DFT results

| Formula | Space group | System | expt. | Theory | Mean atomic volume [Å3/atom] |
|---|---|---|---|---|---|
| La4Ga3Si5 | Cm, No. 8 | - | - | r2SCAN | 22.4 |
| hexagonal TaB2 | - | - | volume 8.81 Å³/atom (diffraction) | HSEsol | 8.9 |
| Ga4PAsSb2 | R3m | at 4.5 GPa | - | r2SCAN+rVV10 | 23.4 |
| NaMgP | P4/nmm, No. 129 | - | - | optB88-vdW | 21.5 |
| Pb3STeSe | C2/m, No. 12 | - | - | PBEsol | 29.0 |
| SrSn2As2 | C2/m, No. 12 | - | SrSn2As2 (R3m): volume 27.27 Å³/atom (diffraction) | optB88-vdW | 29.8 |
| Ba3GeO5 | P-43m | - | - | PBEsol | 18.8 |
| InAlSb2 | P-4m2 | +1.6% biaxial strain in the (001) plane | - | MS0 | 32.7 |
| Ca4TiSiO8 | Cmmm | - | - | PBEsol+U | 11.4 |
| Cu2VS4 | P-42m, No. 111 | +2.4% equibiaxial strain in (001) | - | optB88-vdW | 21.7 |
| ZrNb3C3 | R3m, No. 160 | - | - | PBEsol | 12.7 |
| Sc2CoNi5B4 | Cmmm, No. 65 | - | - | r2SCAN | 10.2 |